First-principles data

With r²SCAN-L, we obtain for CeCoGe3 (space group I4mm) an electronic density of states near the Fermi level (within about 0.2 eV) of 1.279 states/eV per atom.
Calculations on ordered Hg0.5Cd0.5Te (space group P3m1) with optB86b-vdW yield an electronic density of states near the Fermi level (within about 0.2 eV) of 0.602 states/eV per atom.
Calculations on TiTaSb (space group I4/mmm) (+1.8% shear strain between [001] and [110]) with PBEsol yield an electronic density of states near the Fermi level (within about 0.2 eV) of 0.623 states/eV per atom, a strain energy E_s of 0.595 meV per atom and a shear stress σ_s of 0.564 GPa.
With LDA, we obtain for SnAuSb (space group P3m1) an electronic density of states near the Fermi level (within about 0.2 eV) of 0.428 states/eV per atom and an average Fermi velocity of 11.38 10⁵ m/s.
With r2SCAN, we obtain for NiAuBi2 (space group P-3m1) (on the lattice of NiAuSn2) an electronic density of states near the Fermi level (within about 0.2 eV) of 0.388 states/eV per atom.
Calculations on CuSr (space group R-3m) with PBEsol yield an electronic density of states near the Fermi level (within about 0.2 eV) of 0.582 states/eV per atom, an orientationally averaged unscreened plasma frequency of 3.755 eV, an ab-plane unscreened plasma frequency of 3.677 eV, an unscreened plasma frequency along c of 3.908 eV, an orientation-averaged ρλ product of 20.69 10⁻¹⁶ Ω m² and an ab-plane ρ × λ of 21.50 10⁻¹⁶ Ω m².
With optB88-vdW, we obtain for BiPb2Cd2As3 (space group C2) an electronic density of states near the Fermi level (within about 0.2 eV) of 0.122 states/eV per atom.
Calculations on PtIn2 (space group Fm-3m) (+2.25% uniaxial strain along [110]) with HSE03+SOC yield an electronic density of states near the Fermi level (within about 0.2 eV) of 0.351 states/eV per atom, an average Fermi velocity of 12.01 10⁵ m/s, a strain energy E_s of 3.740 meV per atom and an axial stress under uniaxial loading (tensile positive) of 2.246 GPa.
With r2SCAN, we obtain for Sn5Ag (space group Cmmm) an electronic density of states near the Fermi level (within about 0.2 eV) of 0.468 states/eV per atom.
Calculations on β-AlLi (space group Fd-3m) (+2.25% biaxial strain in the (110) plane, other dimensions held) with PBEsol yield an electronic density of states near the Fermi level (within about 0.2 eV) of 0.200 states/eV per atom, an average Fermi velocity of 5.552 10⁵ m/s, an orientationally averaged unscreened plasma frequency of 3.148 eV, an orientation-averaged ρλ product of 30.80 10⁻¹⁶ Ω m², a strain energy E_s of 5.932 meV per atom and a direction-averaged in-plane stress σ_ip (positive for tension) of 2.612 GPa.
With rMGGAC, we obtain for PbH4 (space group C2/c) (at 8 GPa) an electronic density of states near the Fermi level (within about 0.2 eV) of 0.063 states/eV per atom.
With r2SCAN, we obtain for Fe2B (space group C2/m) an electronic density of states near the Fermi level (within about 0.2 eV) of 0.453 states/eV per atom, a DOS spin polarization near E_F of -37.47 % and a largest single-site spin moment (m_max) of 2.463 Bohr magnetons. In the lab, Fe2B (tetragonal CuAl2-type, I4/mcm) shows an ordered moment of 1.9 μB (for Fe).